{"compound": "cubic DyLuIrAu", "space_group": "#216", "method": "r²SCAN", "atomic volume [Å³ per atom]": 20.6}
{"compound": "orthorhombic CsRbCdSnTe4", "space_group": "#43", "method": "r2SCAN+rVV10", "atomic volume [Å³ per atom]": 41.1}
{"compound": "orthorhombic Mg2TiS4", "space_group": "#74", "method": "rev-vdW-DF2", "atomic volume [Å³ per atom]": 20.2}
{"compound": "tetragonal Li4RhH4", "space_group": "#87", "method": "r²SCAN", "atomic volume [Å³ per atom]": 8.8, "lab value": "volume = 9.18 Å³/atom (diffraction)"}